Computed values

| formula | space group | case | method | result | lab value |
|---|---|---|---|---|---|
| monoclinic In2S3 | Cm, monoclinic | - | r2SCAN | cell length a 6.856 angstrom; unit cell dimension b 12.07 angstrom; unit-cell parameter c 3.969 angstrom | - |
| orthorhombic Al3BP3As | Pmm2, orthorhombic | Sb substitutional on As, on 1 of 4 sublattice sites | r2SCAN | cell length a 3.731 angstrom; unit cell dimension b 7.570 angstrom; unit-cell parameter c 5.364 angstrom; ⟨d_NN⟩ (dopant site, 4-fold coordination) 2.550 angstrom; atomic volume change ΔΩ/Ω_0 1.640 % | - |
| tetragonal MgLa2Si2 | P4/mbm, tetragonal | Ca substitutional on La, on 1 of 12 sublattice sites | PBEsol | cell length a 7.406 angstrom; unit-cell parameter c 4.442 angstrom; ⟨d_NN⟩ (dopant site, 15-fold coordination) 3.454 angstrom; atomic volume change ΔΩ/Ω_0 -0.566 % | - |
| BaLaPd2P2 | C2/m | - | r2SCAN | cell length a 7.359 angstrom; unit cell dimension b 4.239 angstrom; unit-cell parameter c 8.742 angstrom; crystal density 6.710 g/cm^3; ⟨d_NN⟩ 2.721 angstrom; average bond length from Ba to its 12 closest atoms 3.399 angstrom | - |
| orthorhombic KIO2F2 | Pca2_1, orthorhombic | - | r2SCAN | cell length a 8.306 angstrom; unit cell dimension b 6.063 angstrom; unit-cell parameter c 8.331 angstrom | a = 8.394 Å (on the paper's own axes) |
| rhombohedral KAg2AlF6 | R-3, rhombohedral | - | PBEsol | cell length a 5.952 angstrom; unit-cell parameter c 14.06 angstrom | - |
| tetragonal SrRhPdP2 | I-4m2, tetragonal | In substitutional on Pd, on 1 of 5 sublattice sites | r2SCAN | cell length a 4.216 angstrom; unit-cell parameter c 9.948 angstrom; ⟨d_NN⟩ (dopant site, 4-fold coordination) 2.597 angstrom; atomic volume change ΔΩ/Ω_0 3.716 % | - |
| Ta3AlC2 | P63/mmc | Ge substituting for C, 1 in 16 | r2SCAN | cell length a 3.115 angstrom; unit-cell parameter c 19.29 angstrom; ⟨d_NN⟩ (dopant site, 6-fold coordination) 2.401 angstrom; atomic volume change ΔΩ/Ω_0 2.319 % | - |